Calculations on a sheet of W3MoS8 with HSE06@PBE yield a computed E_gap of 2.38 eV.
Calculations on cubic Bi3 Ca1 (Pm-3m) (using the BaBi3 cell parameters) with PW91 yield a computed E_gap of 0.00 eV. Experimentally, unstrained Bi3 Ca1 (Pm-3m) has a band gap of 0 eV (a metal, no gap).
With PET-OMAD-S (machine-learned potential), we obtain for CsPbClI2 (Pmmm) (remark: without LO-TO splitting) a highest optical phonon frequency at Γ of 120 cm-1.
Calculations on c-BAs with SCAN yield a cell volume per atom of 13.6 Å³ per atom. Experiment gives it a volume of 13.63 Å³/atom (diffraction).
With GGA-PBE, we obtain for rhombohedral Pb7 S4 Se3 (R-3m) (under uniaxial strain of +1.5% in the [0001] direction) a cell volume per atom of 28.5 Å³ per atom.
With PET-OMat-S (machine-learned potential), we obtain for orthorhombic Sb2 Ta3 Zr3 (Pmm2) (remark: without LO-TO splitting) a highest optical phonon frequency at Γ of 248 cm-1.
With GGA-PBE, we obtain for tetragonal ordered Sn1.5Ge0.5C (I-4m2) an incompressibility of 83 GPa.
With SevenNet-l3i5 (machine-learned potential), we obtain for rhombohedral Cu1 O3 Sn1 (R32) a C11 of 206.7 GPa, a C12 of 163.4 GPa, a C13 of 112.9 GPa, a C33 of 212.2 GPa and a C44 of -5.97 GPa.